1. Cu2ZnO4 in Fd-3m: r²SCAN ΔEf -0.93 eV atom⁻¹
2. Cd4AlPTe4 in P21: r2SCAN+rVV10 ΔEf -0.50 eV atom⁻¹
3. KCoO2 in P4/nmm: HSE06 ΔEf -1.45 eV atom⁻¹
4. Fe8V7O24 in P1, No. 1: r2SCAN+U ΔEf -2.04 eV atom⁻¹
5. MgBeWMoN4 in R3m, No. 160: r²SCAN ΔEf -0.94 eV atom⁻¹
6. ZnBe2S3 in I-4m2, No. 119: r2SCAN+rVV10 ΔEf -1.12 eV atom⁻¹
7. YGa3O6 in P21/c, No. 14: r²SCAN ΔEf -2.53 eV atom⁻¹
8. nickel ferrite in C2/m, No. 12: HSE06 ΔEf -1.69 eV atom⁻¹ [experiment: NiFe2O4 (alloy, Fd-3m): formation enthalpy = -1071 kJ/mol (298.15 K, assessed experimental thermochemistry)]